According to r²SCAN, Fe2PtNi2 (space group R-3m, rhombohedral) (remark: doubtful: it includes the strain energy of another functional's geometry) has a formation enthalpy of -0.02 eV per atom.
According to DFT-LDA, fluorite CdF2 (remark: doubtful: it includes the strain energy of another functional's geometry) has a formation enthalpy of -2.38 eV per atom. Experimentally, it has a formation enthalpy of -700 kJ/mol (298 K, thermochemical tables).